When hexagonal tungsten carbide (biaxially strained by +0.75% in the (11-20) plane) is calculated with PET-MAD-S 1.6 (machine-learned potential), the cell volume per atom is 10.6 Å3/atom. When unstrained WC (P-6m2) is measured, the volume is 10.32 Å³/atom (diffraction).

We ran r²SCAN on Y2V2O7 (yttrium vanadium oxide) [Fd-3m] (pressure: 3 GPa) and found that its cell volume per atom is 11.2 Å3/atom.

When Mg6Si2NF [Fm-3m] (biaxially strained by -0.8% in the (111) plane) is calculated with BLYP, the cell volume per atom is 16.5 Å3/atom.

When Hf2Si3N5 [I4/mmm] is calculated with SevenNet-0 (machine-learned potential), the cell volume per atom is 10.0 Å3/atom.

We ran r²SCAN on intermetallic Nb3Ru5Ni4 [Pmmm] (biaxially strained by -2% in the (100) plane) and found that its cell volume per atom is 13.2 Å3/atom.

We ran rVV10 on Na2H11PO8 [Pmn2_1] and found that its cell volume per atom is 9.5 Å3/atom. When it is measured, the volume is 9.40 Å³/atom (diffraction).

When intermetallic CrRh3 [Pm-3m] (uniaxial [111] strain of +3.6%) is calculated with GGA-PBEsol, the cell volume per atom is 13.4 Å3/atom.

We ran MS-B86bl on intermetallic LiLuNiPb [F-43m] (biaxially strained by +1% in the (001) plane) and found that its cell volume per atom is 17.6 Å3/atom.